baddeleyite-type NbNO (P21/c) by MS1 -> formation energy per atom -1.82 eV per atom
tetragonal CaGa$_{2}$SiN$_{4}$ (I$\bar{4}$2m, tetragonal) by PET-MAD-S 1.6 (machine-learned potential) (remark: without LO-TO splitting) -> highest phonon wavenumber at q = 0 (without LO–TO splitting) 818 1/cm
monoclinic TaAu$_{5}$ (C2/m, monoclinic) by r2SCAN+D3(BJ)-ATM -> V/N 17.5 Å3/atom
Au3Ag (Pmm2), at 3 GPa by r2SCAN+SOC -> DOS within ~0.2 eV of E$_{F}$ 0.321 states/eV per atom, mean magnitude of the group velocity on the Fermi surface 10.30 10⁵ m/s
hexagonal scandium monotelluride (P6$_{3}$/mmc, hexagonal) by WC -> V/N 24.5 Å3/atom [experiment: volume = 24.71 Å³/atom (293 K, diffraction)]
orthorhombic LuGeNO$_{2}$ (Imma, orthorhombic) by r2SCAN -> V/N 10.6 Å3/atom
rhombohedral Hg$_{2}$Zn$_{3}$Se$_{4}$Te (R3m, rhombohedral), at 6 GPa by BEEF-vdW (remark: without LO-TO splitting) -> highest phonon wavenumber at q = 0 (without LO–TO splitting) 245 1/cm
La2PdCu (P4/mmm) by AM05 -> DOS within ~0.2 eV of E$_{F}$ 1.024 states/eV per atom, mean magnitude of the group velocity on the Fermi surface 3.914 10⁵ m/s